Computed values

CdHgGd [No. 194]; DFT-PBE; atomic volume: 25.0 Å3/atom
RhGeS [No. 14]; DFT-r2SCAN; computed E_gap: 0.00 eV
Lu2B4O9 [No. 2]; DFT-HSE06; computed direct gap Eg^dir: 7.78 eV; D_calc: 6.65 g/cm³; ΔE vs. competing phases: 24 meV/atom
RhSmTe [No. 216]; DFT-PBE; atomic volume: 24.1 Å3/atom
Mo5Li4O10 [No. 2]; DFT-r2SCAN; atomic volume: 9.8 Å3/atom
HfTl2O2F2 [No. 139]; DFT-r2SCAN; high-frequency dielectric constant ε∞ (r2SCAN): 3.88
Sr2FeOsO6 [P21/c]; DFT-r2SCAN; ΔHf: -2.24 eV per atom
S8O (octasulfur monoxide) [No. 36]; r2SCAN+D4; ΔHf: -0.12 eV per atom
KBSe3 [No. 9]; DFT-PBEsol; D_calc: 3.80 g/cm³
Li15Sr2Ga2 [R-3m]; DFT-PBEsol; net spin moment: 0.00 μB/atom
AlFeMnV [No. 216]; DFT-r2SCAN; maximum local magnetic moment: 3.34 μB; saturation magnetic polarisation Js: 0.89 T; Fermi-level spin polarization magnitude: 24 %; vs experimental value: saturation moment per atom = 0.21 μB (quaternary Heusler with Fe/Mn disorder, 3 K, isothermal magnetization)
AlPdOsSc [No. 216]; DFT-r2SCAN; atomic volume: 15.3 Å3/atom
HfMgF6 [No. 225]; DFT-HSE06; ΔHf: -3.89 eV per atom
filled skutterudite CeFe4P12 [Im-3]; DFT-r2SCAN; elastic shear modulus: 145.4 GPa; tensile modulus: 339 GPa
KFeF4 [Cmcm]; r2SCAN with spin-orbit coupling in second variation; r2SCAN orbital moment on the atom with the largest magnetic moment: 0.009 μB
MnRbSe2 [No. 119]; DFT-PBE; net spin moment: 1.00 μB/atom
Na2Co(SeO4)2·2H2O [P-1]; r2SCAN+U; D_calc: 3.46 g/cm³; ΔE vs. competing phases: -22 meV/atom
CsCrBr3 (cesium chromium tribromide) [No. 63]; r2SCAN+rVV10 fit to orders, Monte Carlo; T_N from exchange constants fitted to spin-configuration energies: 65 K
Li5NaB2N4 [No. 2]; the RPA on formation and cohesion (on PBEsol's orbitals); compound formation energy from RPA total energies: -0.83 eV per atom; RPA cohesive energy: 4.05 eV per atom
NiKBr3 [No. 194], compare: mixture; DFT (LDA); computed Eg (LDA): 0.54 eV
RuTiLiSb [No. 216]; DFT-r2SCAN; net spin moment: 0.00 μB/atom
SrV2O6 (strontium metavanadate) [No. 12]; DFT-r2SCAN; ΔHf: -2.79 eV per atom
CuNa2O2 [No. 71], double counting: following, kelvin: 600; PBEsol+DMFT at 600 K, paramagnetic; maximum single-axis long-lived local moment of the paramagnetic phase from DMFT: 0.8 μB; largest equal-time local moment along one axis in DMFT: 0.94 μB
V2H (divanadium hydride) [No. 131]; DFT-r2SCAN; D_calc: 5.71 g/cm³; ΔE vs. competing phases: 108 meV/atom; cohesive energy (E_coh): 3.97 eV per atom; DOS(EF): 0.37 per eV per atom
W3TiO8 [No. 1]; DFT-r2SCAN; net spin moment: 0.00 μB/atom
BeLi3F5 [No. 31]; DFT-r2SCAN; D_calc: 2.49 g/cm³; ΔE vs. competing phases: 23 meV/atom; cohesive energy (E_coh): 4.71 eV per atom
Be11Ni6La2 [No. 166]; DFT-r2SCAN; net spin moment: 0.00 μB/atom
NiCoOCN2 [No. 31]; DFT-r2SCAN; computed E_gap: 1.22 eV
CrSi2 (chromium disilicide) [No. 139]; DFT-HSE06; computed E_gap: 0.00 eV; vs experimental value: CrSi2 (P6222): band gap = 0.3 eV (approximate)
InLiK [No. 121]; DFT-HSE06; computed direct gap Eg^dir: 0.44 eV
NbSiO4 [No. 141]; DFT-r2SCAN; elastic shear modulus: 87 GPa; tensile modulus: 231 GPa
I7Cl [No. 1]; r2SCAN+D4; atomic volume: 44.5 Å3/atom